{"compound": "Ag3 Cs1 O2", "space_group": "P-3m1", "method": "PBE", "remark": "doubtful", "ρ [g/cm³]": 4.875, "c [angstrom]": 5.712}
{"compound": "N2 O1 Ti2", "space_group": "Cc", "system": "(001)-plane biaxial strain: -1.2%", "method": "PET-OMat-S (machine-learned potential)", "energy relative to the unstrained structure [meV/atom]": 4.332, "average of the two in-plane principal stresses (tension taken as positive) [GPa]": -5.565}
{"compound": "C6 Si5 Sn1", "space_group": "P3m1", "system": "-3.6% (10-10) biaxial strain, out-of-plane dimension fixed", "method": "PBEsol", "average distance from each atom to its closest neighbor [angstrom]": 1.850, "shortest Sn–X distance (X in the first shell) [angstrom]": 2.004, "longest Sn bond length in the first coordination shell [angstrom]": 2.110}
{"compound": "FeGeO3", "space_group": "C2/c", "system": "+1.5% biaxial strain in the (001) plane", "method": "PBE", "average volume per atom [Å3/atom]": 12.5, "measured": "unstrained FeGeO3 (C2/c): volume 11.40 Å³/atom (diffraction)"}
{"compound": "ZrSnS4", "space_group": "P-3m1", "method": "r2SCAN+rVV10", "average volume per atom [Å3/atom]": 22.9}
{"compound": "Ge1 O8 Zr3", "space_group": "I-42m", "system": "(001)-plane biaxial strain: +0.8%", "method": "GLLB-SC", "theoretical E_g [eV]": 7.08}
{"compound": "KSb2", "space_group": "C2/m", "method": "r2SCAN", "formation energy from the elements [eV atom⁻¹]": -0.40}
{"compound": "PtS2", "space_group": "P-3m1", "system": "+2% biaxial strain in the (0001) plane", "method": "LDA", "remark": "without LO-TO splitting", "highest Γ-point phonon frequency [1/cm]": 348, "measured": "PtS2 (P-3m1): highest zone-centre phonon 343 cm⁻¹ (film, Raman)"}
{"compound": "Ge1 Sc4 Te7", "space_group": "P-3m1", "method": "rVV10", "formation energy from the elements [eV atom⁻¹]": -0.96}
{"compound": "Al2 O6 Sr1 Zr1", "space_group": "R32", "method": "PBE", "remark": "doubtful: it includes the strain energy of another functional's geometry", "formation energy from the elements [eV atom⁻¹]": -2.94}
{"compound": "Ge2 Hf1 O8 Zr1", "space_group": "P2", "method": "PBE", "theoretical E_g [eV]": 2.99}
{"compound": "Cl2 In1 P2 V1", "space_group": "Amm2", "method": "vdW-DF2", "remark": "doubtful", "near-Fermi-level density of states (DOS, window half-width ≈ 0.2 eV) [states/eV per atom]": 0.517}
{"compound": "BaCaTi2O6", "space_group": "R3m", "method": "PBEsol", "theoretical E_g [eV]": 2.31}
{"compound": "A-Gd2O3", "system": "uniaxial strain ε = -1% along [11-20]", "method": "MACE-MPA-0+D3(BJ) (machine-learned potential)", "average volume per atom [Å3/atom]": 14.1, "measured": "unstrained Gd2O3 (Ia-3): volume 15.70 Å³/atom (diffraction)"}
{"compound": "Ga1 In2 P3", "space_group": "Cm", "system": "(001)-plane biaxial strain: -1%", "method": "PBEsol", "theoretical E_g [eV]": 0.86}
{"compound": "H2NiO2", "space_group": "P-3m1", "system": "at 2 GPa", "method": "r2SCAN+rVV10", "remark": "without LO-TO splitting", "highest Γ-point phonon frequency [1/cm]": 3751, "measured": "H2NiO2 (P-3m1) at ambient pressure: highest zone-centre phonon 3639 cm⁻¹ (powder, 295 K, infrared absorption)"}
{"compound": "Cs2LiSbI6", "space_group": "Fm-3m", "method": "PW91", "theoretical E_g [eV]": 1.70}
{"compound": "cubic perovskite CaSnO3", "method": "GLLB-SC", "theoretical minimum direct band gap [eV]": 4.847}
{"compound": "Bi4 S1 Se2 Te3", "system": "nanosheet", "method": "HSE06@PBE", "remark": "doubtful", "IP [eV]": 5.97}
{"compound": "Au1 Ga1 S1 Te1", "space_group": "R3m", "system": "at 1 GPa", "method": "r2SCAN+rVV10", "near-Fermi-level density of states (DOS, window half-width ≈ 0.2 eV) [states/eV per atom]": 0.089}
{"compound": "B2 Cr1", "space_group": "P6_3/mmc", "system": "at 8 GPa", "method": "r2SCAN", "near-Fermi-level density of states (DOS, window half-width ≈ 0.4 eV) [states/eV per atom]": 0.323}
{"compound": "O4 Si1 Ti1", "space_group": "P-3m1", "method": "MACE-MPA-0 (machine-learned potential)", "elastic modulus C44 [GPa]": 18.07}
{"compound": "Cu4 Ni1", "space_group": "C2/m", "method": "PBE", "near-Fermi-level density of states (DOS, window half-width ≈ 0.2 eV) [states/eV per atom]": 0.475}
{"compound": "Cr1 Li2 O3", "space_group": "Cc", "method": "PBEsol", "magnetization M [Bohr magnetons per atom]": 0.33}
{"compound": "Bi4 C1 Zr4", "space_group": "I4/mmm", "method": "PBE", "remark": "doubtful: it includes the strain energy of another functional's geometry", "formation energy from the elements [eV atom⁻¹]": 0.25}
{"compound": "Ga1 In1 P1 Sb1", "space_group": "Cm", "method": "SevenNet-l3i5 (machine-learned potential)", "average volume per atom [Å3/atom]": 28.0}
{"compound": "Hf1 S7 Se1 Sn3", "space_group": "Pm", "system": "uniaxial strain ε = +1% along [100]", "method": "SevenNet-0+D3(BJ) (machine-learned potential)", "energy relative to the unstrained structure [meV/atom]": 0.590, "uniaxial stress (+ tensile, − compressive) [GPa]": 0.855}
{"compound": "As7 Ga1 In6", "space_group": "R3m", "method": "PET-MAD-S 1.6 (machine-learned potential)", "remark": "without LO-TO splitting", "highest Γ-point phonon frequency [1/cm]": 252}
{"compound": "GaGe3", "space_group": "Fm-3m", "method": "PET-OMat-S (machine-learned potential)", "formation energy from the elements [eV atom⁻¹]": 0.25}
{"compound": "Bi1 Na1 S2", "space_group": "R-3m", "method": "PET-OMat-S (machine-learned potential)", "formation energy from the elements [eV atom⁻¹]": -0.75}
{"compound": "O4 Si1 Sn1", "space_group": "Cmmm", "method": "GW (G₀W₀@PBE)", "theoretical E_g [eV]": 4.14}
{"compound": "Ba1 Ge1", "space_group": "P6_3/mmc", "system": "B4-type starting model", "method": "LDA", "near-Fermi-level density of states (DOS, window half-width ≈ 0.2 eV) [states/eV per atom]": 2.530, "E − E(Cmcm) [meV/atom]": 914.9}